[rMS-RPBEl] Ni₂Co₅Ir₃ (P3m1), Au(Ir) defect (next to 9 Ir and 3 Ni), 11.1% Au: DOS near EF (about ±0.4 eV) = 1.046 states/eV per atom, DOS spin polarization near EF = -33.20 %, net μ_spin per cell = 33.1 μB, highest spin magnetic moment among all atomic sites = 1.995 μB
[HSE06] WRuO₅ (Amm2), S(O) defect (next to 2 Ru and 1 W), 1 in 20 (remark: doubtful: the cells may differ in a second way, such as a distortion that only some of them made, so their differences needn't come from the stated change): DOS near EF (about ±0.4 eV) = 0.133 states/eV per atom
[r²SCAN] Fe₂Lu (P6₃/mmc): DOS near EF (about ±0.4 eV) = 0.841 states/eV per atom, DOS spin polarization near EF = -45.32 %, highest spin magnetic moment among all atomic sites = 2.244 μB [lab value: Fe2Lu (Fd-3m): ordered moment 1.69 μB (polycrystal, for Fe, 4.2 K, 57Fe spin-echo NMR)]
[HSE06+D3(BJ)] Bi₂Ga₃SbSe₆Te₃ (P31m): DOS near EF (about ±0.4 eV) = 0.045 states/eV per atom